According to HSEsol, trigonal Cs2MoI3Br3 [P-3m1, #164] (+1% biaxial strain parallel to (0001)) has a net magnetization of 0.22 Bohr magnetons per atom. According to r²SCAN, tetragonal Pb4MnSe2Te3 [I4mm, #107] (-2.4% biaxial strain parallel to (001)) (remark: not the ground state) has a net magnetization of 0.50 Bohr magnetons per atom. At the GGA-PBEsol level, Y3Fe2B2N3 [I4/mmm] (spins alternating (101) planes) shows a net magnetization of 0.00 Bohr magnetons per atom. At the HSE level, trigonal RbFeO6I [P312, #149] shows a net magnetization of 0.22 Bohr magnetons per atom. According to GGA-PBEsol, tetragonal Ni2SSe [P-4m2, #115] (constrained to the Pt2SSe lattice) (remark: doubtful) has a net magnetization of 0.03 Bohr magnetons per atom. According to WC, orthorhombic MnB [Cmcm, #63] (+1.6% biaxial strain parallel to (010)) has a net magnetization of 0.82 Bohr magnetons per atom. As measured, unstrained MnB (Cmcm) has a saturation moment per atom of 0.77 μB (10 K, vibrating-sample magnetometry). According to rVV10, hexagonal RhCo3 [P-6m2, #187] has a net magnetization of 1.42 Bohr magnetons per atom. At the GGA-PBEsol level, BaV3O8 [C2/m] (+2% biaxial strain in the (001) plane) shows a net magnetization of 0.08 Bohr magnetons per atom. According to BEEF-vdW, trigonal Nb3Co8Pt [P3m1, #156] (under 12 GPa pressure) has a net magnetization of 0.14 Bohr magnetons per atom. At the HSE03 level, tetragonal RaCrS2 [P4/nmm, #129] (in the ferromagnetic phase) shows a net magnetization of 1.00 Bohr magnetons per atom. At the GGA-PBEsol level, trigonal Nb2Co4Al3 [P-3m1, #164] shows a net magnetization of 0.34 Bohr magnetons per atom. At the PBEsol+SOC level, orthorhombic FeIr2Co [Pmmn, #59] shows a net magnetization of 0.60 Bohr magnetons per atom. At the GGA-PBEsol level, rhombohedral NiMoO3 [R-3, #148] shows a net magnetization of 0.21 Bohr magnetons per atom. According to LDA+SOC, tetragonal Ca2FePbO6 [I4/m, #87] (remark: not the ground state) has a net magnetization of 0.22 Bohr magnetons per atom. According to GGA-PBEsol, TiOF [P41212] has a net magnetization of 0.32 Bohr magnetons per atom. According to optB86b-vdW, Li2MnSiSe4 [I-42m] has a net magnetization of 0.62 Bohr magnetons per atom. At the LAK level, tetragonal InMn2Rh3 [P4/mmm, #123] ([001] axis strained uniaxially by +0.8%) shows a net magnetization of 1.54 Bohr magnetons per atom. At the vdW-DF-cx level, α-O [C2/m] (at 4.5 GPa) shows a net magnetization of 1.00 Bohr magnetons per atom. According to vdW-DF-C09, rhombohedral CdMn3Se2Te2 [R3m, #160] (under 2 GPa pressure) (remark: not the ground state) has a net magnetization of 1.87 Bohr magnetons per atom. According to LDA (VWN), MgCu2ZnO4 [Pmm2] has a net magnetization of 0.00 Bohr magnetons per atom. According to optB86b-vdW, NpGa3 [P4/mmm] (remark: not the ground state) has a net magnetization of 0.00 Bohr magnetons per atom. According to DFT-LDA, tetragonal Ce2Pt4ZnPb3 [P-4m2, #115] has a net magnetization of 0.13 Bohr magnetons per atom. According to r²SCAN+rVV10, C8H12Cl4N4O2V2 [P-1] (at 2 GPa) has a net magnetization of 0.06 Bohr magnetons per atom. According to PBE0, In2VF6 [C2/m] (spins ferromagnetic) has a net magnetization of 0.11 Bohr magnetons per atom.